* copper indium telluride in No. 160, (0001) biaxial strain, ε = -1.6%: PBEsol atomic volume 28.7 Å³ per atom [observed: unstrained CuInTe2 (I-42d): volume 29.33 Å³/atom (diffraction)]
* LAO in No. 74, (001) biaxial strain, ε = -2%: PBEsol conduction-band effective mass 0.62 mₑ
* Nb<sub>3</sub>Ti<sub>2</sub>CN<sub>4</sub> in No. 71, (010) biaxial strain, ε = +1.2%: PBEsol longest N bond length in the first coordination shell 2.220 Å, strain perpendicular to the (010) plane -0.500 %
* PtMnLa<sub>3</sub>Pr in No. 119: PBE atomic volume 29.9 Å³ per atom
* SnPtS4 in C2/m, -1.5% uniaxial strain along [001]: PBE+D3(BJ) longest Sn bond length in the first coordination shell 2.581 Å, mean strain normal to the load axis 0.559 %
* Ni<sub>6</sub>FeMn in No. 123, at 5 GPa: SevenNet-0 (machine-learned potential) atomic volume 10.9 Å³ per atom
* BiRbK<sub>2</sub>F<sub>6</sub> in No. 225: LDA atomic volume 21.4 Å³ per atom
* ZrHfGe<sub>2</sub>O<sub>8</sub> in No. 47: PBE conduction-band effective mass 0.26 mₑ
* tetragonal VPbO<sub>3</sub>: SCAN (remark: doubtful: it includes the strain energy of another functional's geometry) heat of formation -2.17 eV per atom
* CoVTe4 in P-6m2: r2SCAN+rVV10 N(E) within ~0.2 eV of E<sub>F</sub> 0.491 states/eV per atom, spin polarisation in the vicinity of the Fermi level 36.44 %, largest local magnetic moment (spin contribution) 1.367 μB
* α-PbO2-type titanium dioxide, uniaxial ε_[010] = -3%, ε<sub>⊥</sub> = 0: r2SCAN harmonic average of the effective mass of holes over crystal directions 2.310 mₑ, E(ε) − E(0) 10.91 meV atom⁻¹, stress along the uniaxial loading direction (positive for tension) -10.96 GPa [observed: unstrained TiO2 (anatase, I41/amd): hole mass 0.8 m_e]
* NbTaN<sub>2</sub> in No. 187, uniaxial ε_[11-20] = +4.5%, ε<sub>⊥</sub> = 0: TPSS calculated E<sub>gap</sub> 0.00 eV
* NiCoFe<sub>14</sub> in No. 65, under biaxial strain of -1.5% in the (001) plane, other dimensions fixed: PBE magnetic moment per atom 2.24 μ_B/atom
* Ge<sub>3</sub>Si<sub>13</sub> in No. 8, uniaxially strained by +1% along [100]: SevenNet-0 (machine-learned potential) E(ε) − E(0) 0.742 meV atom⁻¹, stress along the uniaxial loading direction (positive for tension) 1.140 GPa
* NbWS<sub>2</sub>Se<sub>2</sub> in No. 187: PET-OMat-S (machine-learned potential) (remark: doubtful: it includes the strain energy of another functional's geometry) heat of formation -0.75 eV per atom
* VTiNb<sub>2</sub>O<sub>8</sub> in No. 8, uniaxially strained by +0.75% along [001]: PBE magnetic moment per atom 0.19 μ_B/atom
* Pt<sub>5</sub>Ge<sub>2</sub>Si<sub>3</sub> in No. 12: PBE (remark: doubtful: it includes the strain energy of another functional's geometry) heat of formation -0.35 eV per atom
* TiSi2O6 in C222, at 2 GPa: PBEsol atomic volume 15.4 Å³ per atom
* AlSb in F-43m, at 3 GPa: PBE0@PBE calculated E<sub>gap</sub> 2.32 eV [observed: AlSb (F-43m) at ambient pressure: band gap 1.6 eV (300 K)]
* NaSi<sub>2</sub>N<sub>3</sub> in No. 36, shear strain of +1.12% between the [100] and [001] directions: HSE06@PBE calculated minimum direct band gap 5.803 eV
* TaN in P63/mmc: LDA (remark: doubtful) mean Fermi velocity ⟨v<sub>F</sub>⟩ 4.885 10⁵ m/s
* AlGaAs<sub>2</sub> in No. 156: GFN1-xTB (tight binding) wavenumber of the lowest-lying optical phonon at the Brillouin zone centre (negative if imaginary) 43.32 cm⁻¹
* WRuIrCo in Pmmm, on the lattice of NbRuIrCo: r2SCAN average distance from each atom to its closest neighbor 2.673 Å, mean distance d<sub>avg</sub> of the 12 nearest atoms from the W site 2.691 Å
* Zn<sub>3</sub>SeTe<sub>2</sub> in No. 186: Stillinger-Weber (force field) atomic volume 26.5 Å³ per atom
* IrYC<sub>2</sub> in No. 38: PET-OMat-S (machine-learned potential) (remark: without LO-TO splitting) highest-frequency Γ mode without LO–TO splitting 1303 cm⁻¹
* Zr<sub>2</sub>Li<sub>4</sub>SiGeO<sub>10</sub> in No. 115: PBEsol conduction-band effective mass 0.94 mₑ
* ZrMo3N4 in P-3m1, +3.38% shear strain between [1-100] and [0001]: r2SCAN N(E) within ~0.2 eV of E<sub>F</sub> 0.376 states/eV per atom, E(ε) − E(0) 9.442 meV atom⁻¹, shearing stress 8.495 GPa
* Mo<sub>2</sub>WTaC<sub>4</sub> in No. 187: PET-MAD-S 1.6 (machine-learned potential) G<sub>VRH</sub> 75.48 GPa, Young's modulus (Voigt–Reuss–Hill average) 206.6 GPa
* ScIn2AlO6 in R3: PBEsol heat of formation -2.48 eV per atom
* Sc<sub>2</sub>SrB<sub>2</sub>O<sub>7</sub> in No. 155, at the lattice parameters of BaSc<sub>2</sub>B<sub>2</sub>O<sub>7</sub>: HSE06 calculated minimum direct band gap 5.875 eV
* GaSc<sub>3</sub>N<sub>4</sub> in No. 166: LDA (VWN) calculated E<sub>gap</sub> 0.40 eV
* SnGe2O6 in C2, +2% biaxial strain in the (010) plane: PBEsol conduction-band effective mass 0.39 mₑ